First-principles data

According to hybrid DFT (HSE06), tetragonal MgLu3Y2 (P4/mmm) has a density of states within about 0.2 eV of the Fermi energy of 1.171 states/eV per atom, an isotropic shear modulus μ (Hill approximation) of 24.08 GPa, a Young's modulus (Voigt–Reuss–Hill average) of 60.45 GPa, an elastic stiffness coefficient c11 of 73.92 GPa, an elastic stiffness coefficient c12 of 16.34 GPa and an elastic stiffness coefficient c13 of 33.86 GPa.
According to PET-MAD-S 1.6 (machine-learned potential), hexagonal HfRhPt (P6_3/mmc) has a wavenumber of the lowest-lying optical phonon at the Brillouin zone centre (negative if imaginary) of 60.47 cm⁻¹.
At the r2SCAN+rVV10 level, Sn2S3Te (Pmn21) (remark: doubtful: it includes the strain energy of another functional's geometry) shows an E_f of -0.4 eV per atom.
At the DFT (r2SCAN) level, orthorhombic Al4CO4 (aluminum tetraoxycarbide) (Cmc2_1) (+0.75% uniaxial deformation along [001]) shows an atomic volume of 12 Å^3/atom. When unstrained Al4CO4 (Cmc21) is measured, the volume is 12.46 Å³/atom (diffraction).
According to hybrid DFT (HSE06), monoclinic ordered In0.5Al0.5BP2 (Pm) has a computed bandgap of 0.7 eV.
According to DFT (r2SCAN), monoclinic RbCuCl2 (C2/m) has a density of 2.264 g/cm³, a mean nearest-neighbor separation of 2.392 angstrom and a mean nearest-neighbour (NN) distance of rubidium for a coordination number of 6 of 3.299 angstrom.
At the hybrid DFT (HSE06) level, tetragonal ZrNb2Mo (P4/mmm) shows an E_f of 0.0 eV per atom.
At the DD-PBE0 level, tetragonal AgMg2GaO4 (I-42m) (strained +1.12% in shear between [001] and [100]) shows a computed minimum direct band gap of 3.829 eV.
According to DFT (PBEsol), cubic Ra2ZnTeO6 (Fm-3m) has an E_f of -2.0 eV per atom.
According to PET-OMat-S (machine-learned potential), monoclinic PtAuBi3 (P2_1/m) has an E_f of -0.1 eV per atom.
According to DFT (r2SCAN), monoclinic Au2AsPO8 (C2) has a highest zone-center phonon frequency of the computed cell of 1034 cm⁻¹ and an enthalpy of mixing ΔH_mix from the C2/c end members AuPO4 and AuAsO4 of 3.717 meV atom⁻¹.
According to MEAM (force field), cubic niobium carbide (remark: without LO-TO splitting) has a highest-frequency Γ mode without LO–TO splitting of 530 cm⁻¹. In the lab, NbC (Fm-3m) shows a zone-centre TO phonon of 17 THz (zone-centre optical mode, TO and LO not distinguished).